Calculated properties

NaGe3P3 [Pmc21]; r2SCAN; lattice thermal conductivity along a at 300 K by the Boltzmann equation in r2SCAN: 10.06 W/(m K); lattice thermal conductivity along b at 300 K by the Boltzmann equation in r2SCAN: 0.80 W/(m K); lattice thermal conductivity along c at 300 K by the Boltzmann equation in r2SCAN: 2.04 W/(m K); free path beyond which half of the heat is carried at 300 K by the Boltzmann equation in r2SCAN: 28.0 nm; mean lattice thermal conductivity with one isotope of each element at 300 K by the Boltzmann equation in r2SCAN: 4.42 W/(m K); share of the heat-carrying phonons' scattering that is by four-phonon collisions at 300 K by the Boltzmann equation in r2SCAN: 12.0 %
In2GeTe [I-42d]; r2SCAN; lattice thermal conductivity along a at 300 K by the Boltzmann equation in r2SCAN: 5.72 W/(m K); lattice thermal conductivity along b at 300 K by the Boltzmann equation in r2SCAN: 5.72 W/(m K); lattice thermal conductivity along c at 300 K by the Boltzmann equation in r2SCAN: 5.18 W/(m K); free path beyond which half of the heat is carried at 300 K by the Boltzmann equation in r2SCAN: 101.9 nm; mean lattice thermal conductivity with one isotope of each element at 300 K by the Boltzmann equation in r2SCAN: 5.61 W/(m K); share of the heat-carrying phonons' scattering that is by four-phonon collisions at 300 K by the Boltzmann equation in r2SCAN: 20.0 %
chalcopyrite copper indium telluride; r2SCAN+rVV10; lattice thermal conductivity along a at 300 K by the Boltzmann equation in r2SCAN: 8.18 W/(m K); lattice thermal conductivity along b at 300 K by the Boltzmann equation in r2SCAN: 8.18 W/(m K); lattice thermal conductivity along c at 300 K by the Boltzmann equation in r2SCAN: 8.02 W/(m K); free path beyond which half of the heat is carried at 300 K by the Boltzmann equation in r2SCAN: 141.4 nm; mean lattice thermal conductivity with one isotope of each element at 300 K by the Boltzmann equation in r2SCAN: 8.23 W/(m K); share of the heat-carrying phonons' scattering that is by four-phonon collisions at 300 K by the Boltzmann equation in r2SCAN: 18.5 % [expt.: thermal conductivity = 4.9 W/(m K) (chalcopyrite, 300 K)]
magnesium thioaluminate (MgAl2S4) [Pnma]; r2SCAN; lattice thermal conductivity along a at 300 K by the Boltzmann equation in r2SCAN: 3.54 W/(m K); lattice thermal conductivity along b at 300 K by the Boltzmann equation in r2SCAN: 5.39 W/(m K); lattice thermal conductivity along c at 300 K by the Boltzmann equation in r2SCAN: 7.30 W/(m K); free path beyond which half of the heat is carried at 300 K by the Boltzmann equation in r2SCAN: 33.3 nm; mean lattice thermal conductivity with one isotope of each element at 300 K by the Boltzmann equation in r2SCAN: 5.48 W/(m K); share of the heat-carrying phonons' scattering that is by four-phonon collisions at 300 K by the Boltzmann equation in r2SCAN: 5.0 %
calcium ferrite-type magnesium aluminate; r2SCAN; lattice thermal conductivity along a at 300 K by the Boltzmann equation in r2SCAN: 6.00 W/(m K); lattice thermal conductivity along b at 300 K by the Boltzmann equation in r2SCAN: 16.35 W/(m K); lattice thermal conductivity along c at 300 K by the Boltzmann equation in r2SCAN: 6.33 W/(m K); free path beyond which half of the heat is carried at 300 K by the Boltzmann equation in r2SCAN: 10.2 nm; mean lattice thermal conductivity with one isotope of each element at 300 K by the Boltzmann equation in r2SCAN: 9.65 W/(m K); share of the heat-carrying phonons' scattering that is by four-phonon collisions at 300 K by the Boltzmann equation in r2SCAN: 10.7 % [expt.: MgAl2O4 (Fd-3m): thermal conductivity = 15 W/(m K) (ceramic); MgAl2O4 (spinel, Fd-3m): thermal conductivity = 15.1 W/(m K) (ceramic)]
BaSr2O3 [P-3m1]; r2SCAN; lattice thermal conductivity along a at 300 K by the Boltzmann equation in r2SCAN: 4.23 W/(m K); lattice thermal conductivity along b at 300 K by the Boltzmann equation in r2SCAN: 4.23 W/(m K); lattice thermal conductivity along c at 300 K by the Boltzmann equation in r2SCAN: 4.14 W/(m K); free path beyond which half of the heat is carried at 300 K by the Boltzmann equation in r2SCAN: 18.7 nm; mean lattice thermal conductivity with one isotope of each element at 300 K by the Boltzmann equation in r2SCAN: 4.21 W/(m K); share of the heat-carrying phonons' scattering that is by four-phonon collisions at 300 K by the Boltzmann equation in r2SCAN: 10.7 %
GdVO4 [I41/a]; r2SCAN (remark: without scattering by spins); lattice thermal conductivity along a at 300 K by the Boltzmann equation in r2SCAN: 6.72 W/(m K); lattice thermal conductivity along b at 300 K by the Boltzmann equation in r2SCAN: 6.72 W/(m K); lattice thermal conductivity along c at 300 K by the Boltzmann equation in r2SCAN: 5.66 W/(m K); mean lattice thermal conductivity with one isotope of each element at 300 K by the Boltzmann equation in r2SCAN: 6.40 W/(m K); lattice thermal conductivity in its best direction at 300 K by the Boltzmann equation in r2SCAN: 6.72 W/(m K) [expt.: GdVO4 (I41/amd): thermal conductivity = 8.5 W/(m K) (in the basal plane, 295 K, quasi-one-dimensional flash method); GdVO4 (zircon type, I41/amd): thermal conductivity = 11.37 W/(m K) (along c)]
zircon-type terbium phosphate; r2SCAN; lattice thermal conductivity along a at 300 K by the Boltzmann equation in r2SCAN: 14.15 W/(m K); lattice thermal conductivity along b at 300 K by the Boltzmann equation in r2SCAN: 14.15 W/(m K); lattice thermal conductivity along c at 300 K by the Boltzmann equation in r2SCAN: 19.13 W/(m K); free path beyond which half of the heat is carried at 300 K by the Boltzmann equation in r2SCAN: 73.1 nm; mean lattice thermal conductivity with one isotope of each element at 300 K by the Boltzmann equation in r2SCAN: 15.83 W/(m K); share of the heat-carrying phonons' scattering that is by four-phonon collisions at 300 K by the Boltzmann equation in r2SCAN: 5.0 %
Ta2S9 [P-1]; r2SCAN+rVV10; lattice thermal conductivity along a at 300 K by the Boltzmann equation in r2SCAN: 2.89 W/(m K); lattice thermal conductivity along b at 300 K by the Boltzmann equation in r2SCAN: 2.56 W/(m K); lattice thermal conductivity along c at 300 K by the Boltzmann equation in r2SCAN: 2.53 W/(m K); free path beyond which half of the heat is carried at 300 K by the Boltzmann equation in r2SCAN: 33.2 nm; mean lattice thermal conductivity with one isotope of each element at 300 K by the Boltzmann equation in r2SCAN: 3.02 W/(m K); share of the heat-carrying phonons' scattering that is by four-phonon collisions at 300 K by the Boltzmann equation in r2SCAN: 11.3 %
Hf2N2S [Immm]; r2SCAN+rVV10; lattice thermal conductivity along a at 300 K by the Boltzmann equation in r2SCAN: 19.36 W/(m K); lattice thermal conductivity along b at 300 K by the Boltzmann equation in r2SCAN: 17.91 W/(m K); lattice thermal conductivity along c at 300 K by the Boltzmann equation in r2SCAN: 8.11 W/(m K); free path beyond which half of the heat is carried at 300 K by the Boltzmann equation in r2SCAN: 63.5 nm; mean lattice thermal conductivity with one isotope of each element at 300 K by the Boltzmann equation in r2SCAN: 15.22 W/(m K); share of the heat-carrying phonons' scattering that is by four-phonon collisions at 300 K by the Boltzmann equation in r2SCAN: 13.0 %
Sr6YAl(BO3)6 [R-3]; r2SCAN; lattice thermal conductivity along a at 300 K by the Boltzmann equation in r2SCAN: 2.30 W/(m K); lattice thermal conductivity along b at 300 K by the Boltzmann equation in r2SCAN: 2.30 W/(m K); lattice thermal conductivity along c at 300 K by the Boltzmann equation in r2SCAN: 2.57 W/(m K); free path beyond which half of the heat is carried at 300 K by the Boltzmann equation in r2SCAN: 24.4 nm; mean lattice thermal conductivity with one isotope of each element at 300 K by the Boltzmann equation in r2SCAN: 2.41 W/(m K); share of the heat-carrying phonons' scattering that is by four-phonon collisions at 300 K by the Boltzmann equation in r2SCAN: 8.8 %
cubic scandium oxide [Ia-3]; r2SCAN; lattice thermal conductivity along a at 300 K by the Boltzmann equation in r2SCAN: 14.21 W/(m K); lattice thermal conductivity along b at 300 K by the Boltzmann equation in r2SCAN: 14.21 W/(m K); lattice thermal conductivity along c at 300 K by the Boltzmann equation in r2SCAN: 14.21 W/(m K); free path beyond which half of the heat is carried at 300 K by the Boltzmann equation in r2SCAN: 76.9 nm; mean lattice thermal conductivity with one isotope of each element at 300 K by the Boltzmann equation in r2SCAN: 14.24 W/(m K); share of the heat-carrying phonons' scattering that is by four-phonon collisions at 300 K by the Boltzmann equation in r2SCAN: 2.2 % [expt.: thermal conductivity = 17 W/(m K) (polycrystal, 300 K), thermal conductivity = 16.5 W/(m K) (bixbyite, 303 K, undoped)]
MgHg2CdTe4 [I-42m]; r2SCAN; lattice thermal conductivity along a at 300 K by the Boltzmann equation in r2SCAN: 0.89 W/(m K); lattice thermal conductivity along b at 300 K by the Boltzmann equation in r2SCAN: 0.89 W/(m K); lattice thermal conductivity along c at 300 K by the Boltzmann equation in r2SCAN: 0.63 W/(m K); free path beyond which half of the heat is carried at 300 K by the Boltzmann equation in r2SCAN: 25.4 nm; mean lattice thermal conductivity with one isotope of each element at 300 K by the Boltzmann equation in r2SCAN: 0.81 W/(m K); share of the heat-carrying phonons' scattering that is by four-phonon collisions at 300 K by the Boltzmann equation in r2SCAN: 34.0 %
AgIn3P2Te2 [P-4m2]; r2SCAN; lattice thermal conductivity along a at 300 K by the Boltzmann equation in r2SCAN: 3.08 W/(m K); lattice thermal conductivity along b at 300 K by the Boltzmann equation in r2SCAN: 3.08 W/(m K); lattice thermal conductivity along c at 300 K by the Boltzmann equation in r2SCAN: 1.35 W/(m K); free path beyond which half of the heat is carried at 300 K by the Boltzmann equation in r2SCAN: 20.8 nm; mean lattice thermal conductivity with one isotope of each element at 300 K by the Boltzmann equation in r2SCAN: 2.51 W/(m K); share of the heat-carrying phonons' scattering that is by four-phonon collisions at 300 K by the Boltzmann equation in r2SCAN: 28.5 %
Ga2SbP [I-42d]; r2SCAN; lattice thermal conductivity along a at 300 K by the Boltzmann equation in r2SCAN: 29.30 W/(m K); lattice thermal conductivity along b at 300 K by the Boltzmann equation in r2SCAN: 29.30 W/(m K); lattice thermal conductivity along c at 300 K by the Boltzmann equation in r2SCAN: 25.79 W/(m K); free path beyond which half of the heat is carried at 300 K by the Boltzmann equation in r2SCAN: 295.6 nm; mean lattice thermal conductivity with one isotope of each element at 300 K by the Boltzmann equation in r2SCAN: 29.30 W/(m K); share of the heat-carrying phonons' scattering that is by four-phonon collisions at 300 K by the Boltzmann equation in r2SCAN: 12.6 %
BaGa2Se4 [Cccm]; r2SCAN; lattice thermal conductivity along a at 300 K by the Boltzmann equation in r2SCAN: 4.07 W/(m K); lattice thermal conductivity along b at 300 K by the Boltzmann equation in r2SCAN: 1.58 W/(m K); lattice thermal conductivity along c at 300 K by the Boltzmann equation in r2SCAN: 1.37 W/(m K); free path beyond which half of the heat is carried at 300 K by the Boltzmann equation in r2SCAN: 23.8 nm; mean lattice thermal conductivity with one isotope of each element at 300 K by the Boltzmann equation in r2SCAN: 2.38 W/(m K); share of the heat-carrying phonons' scattering that is by four-phonon collisions at 300 K by the Boltzmann equation in r2SCAN: 7.9 %